{"formula": "tetragonal ThTc2Si2", "sg": "I4/mmm", "case": "yttrium at the thorium position (Y_Th), (001) biaxial strain ε_∥ = +1.6% (ordered-cell indexing), 1 of 5 sublattice sites", "xc": "DFT (PBEsol)", "lattice constant a [Å]": 4.259, "lattice constant c [Å]": 9.604, "mean distance from the doped site to its 18 nearest neighbours [Å]": 3.266, "change in volume per atom [%]": -0.309}
{"formula": "rhombohedral Pb2SSe(11-20) surface", "sg": "R-3m", "case": "slab thickness = 8.6 Å", "measured": "bulk PbS0.5Se0.5 (alloy, Fm-3m): band gap = 0.33 eV (300 K)", "xc": "HSE06 hybrid DFT", "theoretical smallest direct gap [eV]": 1.947}
{"formula": "CuPt-ordered InGaSb2", "sg": "R3m", "case": "cadmium at the indium position (Cd_In), site fraction 1/7", "xc": "DFT (PBE)", "lattice constant a [Å]": 4.526, "lattice constant c [Å]": 22.40, "mean distance from the doped site to its 4 nearest neighbours [Å]": 2.805, "change in volume per atom [%]": -0.543}
{"formula": "hexagonal ZrN", "sg": "P6_3/mmc", "case": "niobium at the zirconium position (Nb_Zr), site fraction 1/18", "xc": "r2SCAN meta-GGA", "lattice constant a [Å]": 3.175, "lattice constant c [Å]": 5.490, "mean distance from the doped site to its 6 nearest neighbours [Å]": 2.256, "change in volume per atom [%]": -0.727}
{"formula": "orthorhombic TaTi3Si3Ge", "sg": "Pmm2", "case": "niobium at the titanium position (Nb_Ti) (site 1 of 3), site fraction 1/12", "xc": "DFT (PBE)", "density of states within about 0.4 eV of the Fermi level [states/eV per atom]": 0.588}
{"formula": "PdTa2TeS2Se3", "case": "nanosheet", "xc": "DFT (PBEsol)", "density of states within about 0.4 eV of the Fermi level [states/eV per atom]": 0.175}
{"formula": "monoclinic Sc3InGa2N6", "sg": "Cm", "case": "neutral scandium vacancy (V_Sc) (site 2 of 3), supercell of 24 atoms", "xc": "HSE06 hybrid DFT", "theoretical widest gap near the Fermi level [eV]": 1.325, "theoretical gap between filled and empty levels [eV]": 0.000, "net spin moment of the cell [μB]": 2.998, "largest spin moment on one atom [μB]": 0.491}
{"formula": "trigonal Mo2S3Se", "sg": "P3m1", "case": "phosphorus at the sulfur position (P_S) (site 1 of 3), 8.33% P-doped", "measured": "Mo2S3Se (alloy, P63/mmc): optical gap = 1.79 eV (1 layer, photoluminescence)", "xc": "rSCAN", "remark": "doubtful", "theoretical widest gap near the Fermi level [eV]": 0.532}
{"formula": "tetragonal Cs2PdCl4", "sg": "P4/mmm", "measured": "a = 7.53, c = 4.65 Å (tetragonal, X-ray diffraction)", "xc": "DFT (PBEsol)", "lattice constant a [Å]": 7.380, "lattice constant c [Å]": 4.619}
{"formula": "SnSi3S4Se4", "sg": "P1", "xc": "DFT (PBEsol)", "mean distance from Sn to its 4 nearest neighbours [Å]": 2.490}
{"formula": "ilmenite-type ZnSnO3(10-11) surface", "case": "slab thickness = 8.9 Å", "xc": "MACE-MPA-0 (machine-learned potential)", "surface energy [J/m2]": 1.52}
{"formula": "NaZn13", "sg": "Fm-3c", "measured": "a = 12.28 Å (cF112)", "xc": "DFT (PBEsol)", "lattice constant a [Å]": 12.00}
{"formula": "Ag4CaCdN2I2", "sg": "I4/mmm", "xc": "DFT (PBE)", "density of states within about 0.4 eV of the Fermi level [states/eV per atom]": 0.039, "shear modulus (Hill average) [GPa]": 14.22, "Young's modulus (Hill average) [GPa]": 39.65, "highest zone-centre vibration of the computed cell [cm⁻¹]": 397.7}
{"formula": "monoclinic CuGaSSe", "sg": "Cc", "xc": "DFT (PBEsol)", "shortest distance between two atoms [Å]": 2.257}
{"formula": "tetragonal HgIn2(1 0 0) surface", "sg": "I4/mmm", "case": "slab thickness = 3.4 Å", "xc": "DFT (PBE)", "density of states within about 0.2 eV of the Fermi level [states/eV per atom]": 0.610}
{"formula": "pyrite-type NiS2", "case": "selenium at the sulfur position (Se_S), site fraction 1/16", "xc": "DFT (PBEsol)", "lattice constant a [Å]": 5.542, "mean distance from the doped site to its 4 nearest neighbours [Å]": 2.350, "change in volume per atom [%]": 1.210}
{"formula": "rhombohedral Hf3TiN4", "sg": "R-3m", "case": "carbon at the nitrogen position (C_N) (next to 6 Hf), 25% C-doped", "xc": "optB88-vdW", "density of states within about 0.4 eV of the Fermi level [states/eV per atom]": 0.312}
{"formula": "orthorhombic YAuGe", "sg": "Cmc2_1", "case": "zirconium at the yttrium position (Zr_Y), site fraction 1/8", "xc": "r2SCAN meta-GGA", "substitution energy [eV]": 1.56}
{"formula": "theta-TaN(11-20) surface", "sg": "P-6m2", "case": "slab thickness = 4.4 Å", "xc": "MACE-MPA-0 (machine-learned potential)", "surface energy [J/m2]": 2.71}
{"formula": "trigonal Sc2Ge2S5", "sg": "P-3m1", "case": "arsenic at the sulfur position (As_S) (next to 3 Ge and 3 Sc), site fraction 1/20", "xc": "rev-vdW-DF2", "substitution energy [eV]": 1.70}
{"formula": "trigonal Zr3C2N", "sg": "P-31m", "case": "sulfur at the carbon position (S_C) (site 1 of 3), site fraction 1/12", "xc": "vdW-DF-C09", "remark": "doubtful: it includes the strain energy of another functional's geometry", "substitution energy [eV]": -1.35}
{"formula": "ZrTa2C3", "sg": "P2/m", "case": "neutral Ta vacancy (site 3 of 3), 24-atom cell", "xc": "DFT (PBEsol)", "density of states within about 0.4 eV of the Fermi level [states/eV per atom]": 0.253}
{"formula": "InScGaAlO6", "sg": "R3", "xc": "DFT (PBEsol)", "formation energy [eV/atom]": -2.53}
{"formula": "W2MoGeSi5", "sg": "Fmm2", "case": "(010) surface, 6.8 Å film", "xc": "DFT-LDA", "mean distance to the nearest neighbour [Å]": 2.521, "distance between the film's outermost nuclei [Å]": 4.681, "shortest distance between two atoms [Å]": 2.492}
{"formula": "wurtzite AlAs(11-20) surface", "sg": "P6_3mc", "case": "slab thickness = 10.0 Å", "measured": "AlAs (F-43m): electron affinity = 3.5 eV (300 K)", "xc": "DFT (PBEsol)", "electron affinity [eV]": 3.98}
{"formula": "monoclinic Cd4SSeTe2(0 1 0) surface", "sg": "Cm", "case": "slab thickness = 6.6 Å", "xc": "DFT (PBEsol)", "ionization energy [eV]": 5.47}
{"formula": "SnGe4Se2Te3", "sg": "Cm", "case": "neutral Ge-on-Se antisite (site 2 of 2), 30-atom cell, from the pure elements", "xc": "DFT-LDA", "remark": "doubtful: it includes the strain energy of another functional's geometry", "formation energy [eV]": 1.70}
{"formula": "Cd2SnO4", "sg": "Pbam", "case": "(010) surface, 10.0 Å film", "xc": "HSE06@PBE", "ionization energy [eV]": 7.18}
{"formula": "monoclinic Sn3SSe5", "sg": "Cm", "case": "nanosheet, layer count 4", "xc": "r2SCAN+D3(BJ)", "remark": "doubtful", "electron affinity [eV]": 5.18}
{"formula": "orthorhombic MgSn2O4", "sg": "Imma", "case": "neutral magnesium vacancy (V_Mg), supercell size: 28 atoms, reference: pure elements", "xc": "r2SCAN meta-GGA", "remark": "doubtful: it includes the strain energy of another functional's geometry", "formation energy [eV]": 4.00}
{"formula": "Ca2N", "sg": "R-3m", "measured": "a = 3.62 Å", "xc": "DFT (PBEsol)", "lattice constant a [Å]": 3.562, "lattice constant c [Å]": 19.03, "density [g/cm³]": 2.243, "mean distance to the nearest neighbour [Å]": 2.405, "shortest distance between two atoms [Å]": 2.405}
{"formula": "monoclinic Tl3AsSeS2", "sg": "Cm", "xc": "r2SCAN meta-GGA", "mean electron effective mass [m_e]": 0.75}